As measured, ZnS (F-43m) has a band gap of 3.8 eV (cubic, single crystal). Within GW (G₀W₀@PBEsol), zincblende zinc(II) sulfide (No. 216) is found to have a calculated electronic band gap of 2.94 eV.
Within HSE06@PBE, a sheet of ordered W₀.₂₅Mo₀.₇₅O₃ (No. 38) (1 layer) is found to have a calculated electronic band gap of 1.77 eV.
K4Na4O2ICl3 (Amm2) was studied in r²SCAN, where its calculated electronic band gap equals 1.75 eV.
Within HSE06@PBE, lithium nitride hydride (No. 88) is found to have a calculated electronic band gap of 3.15 eV.
Within HSE06@PBE, a (0001)-oriented surface of CaMg₂Sb₂ (No. 164) (22.4 Å film) is found to have a calculated electronic band gap of 1.75 eV.
ordered Sc₀.₅In₀.₅N (No. 123) was studied in HSEsol, where its calculated electronic band gap equals 1.64 eV.
As measured, bulk HfO2 (P21/c) has a band gap of 5.9 eV. A (1 0 0)-oriented surface of t-hafnium dioxide (5.4 Å film) was studied in PBE0@PBE, where its calculated electronic band gap equals 5.02 eV.
ordered Sb₂Se₂.₅S₀.₅ (No. 31) was studied in r²SCAN, where its calculated electronic band gap equals 1.01 eV.
ScGaAl₂O₆ (No. 146) was studied in HSE06, where its calculated electronic band gap equals 6.61 eV.
Within LDA, a sheet of ordered Zr₀.₅Ti₀.₅NI (No. 25) (1 layer) is found to have a calculated electronic band gap of 0.39 eV.
Within LDA, a (1 0 0)-oriented surface of ordered W₀.₅Mo₀.₅N (No. 44) (7.1 Å film) is found to have a calculated electronic band gap of 0.00 eV.
Within PBEsol, α-disodium disulfide (No. 189) is found to have a calculated electronic band gap of 0.75 eV.
As measured, YTaO4 (P2/c) has an optical gap of 5.1 eV (at an unstated temperature, from absorption and luminescence, on a powder). The (010) surface of M'-YTaO4 (P2/c) (11.1 Å film) was studied in HSE06@PBE, where its calculated electronic band gap equals 6.01 eV.
Within BLYP, BaAl₂P₂ (No. 194) is found to have a calculated electronic band gap of 0.00 eV.
ordered In₀.₅Al₀.₃₇₅Ga₀.₁₂₅S₀.₃₇₅Se₀.₆₂₅ (No. 6) was studied in LDA, where its calculated electronic band gap equals 0.95 eV.
Within GLLB-SC, ordered Hg₀.₅Zn₀.₅S (No. 156) is found to have a calculated electronic band gap of 1.35 eV.
Within rVV10, a (0001) film of Ni₂In₃ (about 11 Å thick, with Si for the outermost In) is found to have a calculated electronic band gap of 0.00 eV.
Within SCAN, ZnZr2PdIn (Cmmm) is found to have a calculated electronic band gap of 0.00 eV.
A (100) film of WRuO4 (about 10 Å thick ({110} on the underlying tetragonal axes), with S for the outermost O) was studied in LDA, where its calculated electronic band gap equals 0.00 eV.
When CdTe (F-43m) is measured, the band gap is 1.56 eV (zincblende, 300 K). Within PBE, zincblende cadmium(II) telluride (No. 216) is found to have a calculated electronic band gap of 0.59 eV.
ordered In₀.₅Al₀.₅P₀.₅As₀.₅ (No. 160) was studied in revPBE, where its calculated electronic band gap equals 0.69 eV.
In the lab, bulk GeS0.5Se0.5 (alloy, Pnma) shows a band gap of 1.38 eV (polarised absorption and photoreflectance). A sheet of ordered GeS₀.₅Se₀.₅ (No. 11) (3 layers) was studied in PBE, where its calculated electronic band gap equals 1.11 eV.
ordered Ca₃Sn₀.₅Ge₀.₅O (No. 225) was studied in PBEsol, where its calculated electronic band gap equals 0.00 eV.
Within PBEsol, Si2GeO6 (C2) is found to have a calculated electronic band gap of 4.51 eV.